Simulation summary

PBE run on ordered AlAs0.5Sb0.5 [R3m], -1.6% biaxial strain in the (0001) plane finished: volume = 26.2 Å³ per atom
PET-OMAD-S (machine-learned potential) run on In2GaAlS6 [R3], R3 order with 50% unlike pairs finished: energy relative to the R3 order with 25% unlike pairs = 10.01 meV/atom
PET-OMat-S (machine-learned potential) run on stannite Cu2MnSnS4 [I-42m], -1.5% biaxial strain in the (100) plane finished: volume = 20.4 Å³ per atom
PBEsol run on TiCrCSi [R3m], -3% uniaxial strain along [0001] finished: density of states within about 0.2 eV of the Fermi level = 0.863 states/eV per atom, mean Fermi velocity = 2.356 10⁵ m/s, energy relative to the unstrained cell = 7.385 meV/atom, uniaxial stress, positive in tension = -6.728 GPa
rSCAN run on Pt3Pd3GeSi2 [Amm2], -2.4% biaxial strain in the (001) plane finished: volume = 14.7 Å³ per atom
PBE run on ZnPbCl6 [R-3] finished: bulk modulus = 20 GPa
MACE-MPA-0+D3(BJ) (machine-learned potential) run on HfZr2O6 [I4/mmm], at 3 GPa finished: volume = 10.9 Å³ per atom
PBEsol run on Zr4AgCu [C2/m], +2.25% biaxial strain in the (010) plane finished: volume = 20.2 Å³ per atom
PBEsol run on Ti2Ni2AlSb [R3m], +1.6% biaxial strain in the (0001) plane, other dimensions held (remark: doubtful) finished: hole mass (harmonic mean over directions) = 0.898 m_e
PW91 run on MnFe2Ni3 [P2/m] finished: net moment = 1.73 μB per atom
LDA run on NiCrO4 [Cmcm], -0.8% biaxial strain in the (001) plane finished: longest distance from Ni to its first shell of neighbours = 1.963 Å, strain normal to the (001) plane = 0.746 %
PBEsol run on ScNi2Se3F [P-6m2] finished: density = 6.542 g/cm³, mean distance to the nearest neighbour = 2.359 Å, lattice constant a = 3.658 Å, lattice constant c = 9.162 Å, mean distance from the Ni site to its 6 nearest neighbours = 2.463 Å
PBE run on Hf2ZrTiO8 [C222], +1.2% biaxial strain in the (001) plane finished: energy relative to the unstrained cell = 2.150 meV/atom, mean in-plane stress, positive in tension = 2.131 GPa
PBEsol run on PbZn5S6 [P3m1] finished: hole mass (harmonic mean over directions) = 0.535 m_e
PBE run on BaAg2SnSe4 [I222], -3% uniaxial strain along [001] finished: volume = 29.2 Å³ per atom [measured: unstrained BaAg2SnSe4 (I222): volume 27.81 Å³/atom (298 K, diffraction)]
PBEsol run on Be2CrCo [Fm-3m] finished: density of states within about 0.2 eV of the Fermi level = 0.918 states/eV per atom, mean Fermi velocity = 3.339 10⁵ m/s, spin polarisation near the Fermi level = 27.31 %, shear modulus (Hill average) = 80.90 GPa, Young's modulus (Hill average) = 209.2 GPa, elastic constant C11 = 211.5 GPa
LDA run on δ-TaN [Fm-3m] finished: density of states within about 0.2 eV of the Fermi level = 0.359 states/eV per atom, mean Fermi velocity = 10.53 10⁵ m/s, shear modulus (Hill average) = 140.4 GPa, Young's modulus (Hill average) = 374.8 GPa, elastic constant C11 = 833.0 GPa, elastic constant C12 = 150.3 GPa [measured: TaN (ε, P-62m): Young's modulus 575.65 GPa (293 K)]
rev-vdW-DF2 run on ordered Sn0.5Ge0.5O, 2D sheet finished: ionization potential = 5.81 eV
PBE+U run on TbEuNi2B8 [I4/mmm] finished: volume = 10.4 Å³ per atom
PBEsol run on NiAs-type PtBi [P63/mmc], at 1.5 GPa finished: calculated band gap = 0.00 eV [measured: PtBi (B8_1, P63/mmc) at ambient pressure: band gap 0 eV (a metal, no gap)]
PBE run on Mg2Cd4ZnS7 [R-3m], -1% biaxial strain in the (0001) plane finished: strain normal to the (0001) plane = 0.741 %
LDA run on Ni [Fm-3m] finished: density of states within about 0.2 eV of the Fermi level = 1.600 states/eV per atom, mean Fermi velocity = 2.968 10⁵ m/s, spin polarisation near the Fermi level = -79.55 %, shear modulus (Hill average) = 114.7 GPa, Young's modulus (Hill average) = 299.9 GPa, elastic constant C11 = 354.3 GPa [measured: shear modulus 80 GPa, Young's modulus 200 GPa (annealed), C11 248.1 GPa (single crystal, 300 K)]
PBE0 run on KLaSn2O6 [P4/mmm] finished: calculated smallest direct gap = 4.357 eV
HSE06@PBE run on MoSSe [P-6m2], -1.6% biaxial strain in the (0001) plane finished: calculated smallest direct gap = 1.710 eV
PBEsol run on Ti3Mo3Al2C4 [P-3m1] finished: energy of formation = -0.59 eV per atom
LDA run on HfGe5N8 [R-3m] finished: volume = 10.4 Å³ per atom
HSE06@PBE run on In2GaP3 [P3m1] finished: calculated smallest direct gap = 1.323 eV
PBEsol run on ordered In0.25Ga0.75As [Cm] finished: density = 5.396 g/cm³, mean distance to the nearest neighbour = 2.471 Å, lattice constant a = 15.13 Å, lattice constant b = 4.062 Å, lattice constant c = 7.047 Å, β of the conventional cell = 117.6 °
PBEsol run on Ba2TiZrO6 [P4/mmm], at 4.5 GPa (remark: doubtful) finished: mean electron mass = 0.64 electron masses
PBE+D3(BJ) run on Al4TeSe2S [R3m] finished: volume = 25.1 Å³ per atom
PET-MAD-S 1.6 (machine-learned potential) run on Nb5N6 [P63/mcm], -1% biaxial strain in the (10-10) plane finished: energy relative to the unstrained cell = 3.525 meV/atom, mean in-plane stress, positive in tension = -5.200 GPa
HSEsol run on W2MoSi6 [C222], -1.2% biaxial strain in the (010) plane finished: calculated smallest direct gap = 0.929 eV